| Formula | Symmetry | Theory | Remark | Result | experimental value |
|---|---|---|---|---|---|
| triclinic C16H22Br6F2As2Sn | P-1 | rev-vdW-DF2 | doubtful: the cell isn't fully relaxed | formation enthalpy -0.24 eV/atom | - |
| monoclinic CrBiS2 | C2/m | DFT (PBEsol) | doubtful: it relaxed to a cell whose proportions differ from the given one's by over 8% | magnetization M 0.00 Bohr magnetons per atom | - |
| Pb2SSe | P4/nmm | GW (G0W0@PBE) | - | calculated band gap 0.57 eV | PbS0.5Se0.5 (alloy, Fm-3m): band gap 0.33 eV (300 K) |
| tetragonal Ag3TlGa2Te6 | I-4 | HSEsol | - | calculated lowest direct band-gap energy E_dir 0.770 eV; reciprocal of the direction-averaged inverse hole effective mass 0.164 m_0 | - |